First-principles data

orthorhombic N (C2221, no. 20), under 1 GPa pressure
functional: r2SCAN+D3(BJ)-ATM
mean atomic volume: 17.8 Å³/atom

tetragonal ZnPtPd2 (P4/mmm, no. 123)
functional: PBEsol
mean atomic volume: 14.3 Å³/atom

tetragonal InGa3P2Bi2 (P-4m2, no. 115)
functional: LDA
mean atomic volume: 26.1 Å³/atom

monoclinic AlInGaBAs4 (Pm, no. 6)
functional: LDA
mean atomic volume: 20.8 Å³/atom

tetragonal Ba2TaSnO6 (P4/mmm, no. 123), -0.75% uniaxial strain parallel to [110]
functional: PBEsol
mean atomic volume: 14.3 Å³/atom

hexagonal PdAuO2 (P63/mmc, no. 194)
functional: r²SCAN
mean atomic volume: 14.3 Å³/atom

hexagonal ScRuGa (P-62m, no. 189)
functional: PET-OMat-S (machine-learned potential)
mean atomic volume: 16.6 Å³/atom

rhombohedral Cd5SSe3Te (R3m, no. 160)
functional: PBE0+SOC
mean atomic volume: 29.4 Å³/atom

triclinic ordered ScTe0.5Se1.5 (P1, no. 1)
functional: PBEsol
mean atomic volume: 24.7 Å³/atom

orthorhombic PdSb2 (Pnnm, no. 58), -2.4% uniaxial strain parallel to [010]
functional: HSE06
mean atomic volume: 23.2 Å³/atom
expt.: unstrained PdSb2 (Pa-3): volume = 22.45 Å³/atom (diffraction)

orthorhombic ScPdAg (Fmm2, no. 42)
functional: PET-MAD-S 1.6 (machine-learned potential)
mean atomic volume: 17.6 Å³/atom

In3AlP4 (I-42m), -0.8% biaxial strain in the (100) plane
functional: PET-OMAD-S (machine-learned potential)
mean atomic volume: 23.9 Å³/atom

HgAlSe (P-6m2)
functional: MACE-MPA-0 (machine-learned potential)
mean atomic volume: 30.7 Å³/atom

orthorhombic ordered InP0.75Sb0.25 (Amm2, no. 38), under biaxial strain of +0.75% in the (100) plane
functional: SOGGA
mean atomic volume: 27.5 Å³/atom

monoclinic Cs3RbAu2AsP (Pm, no. 6)
functional: PBEsol
mean atomic volume: 33.5 Å³/atom

monoclinic Ca2Bi2O7 (C2/m, no. 12)
functional: r2SCAN+D3(BJ)
mean atomic volume: 17.2 Å³/atom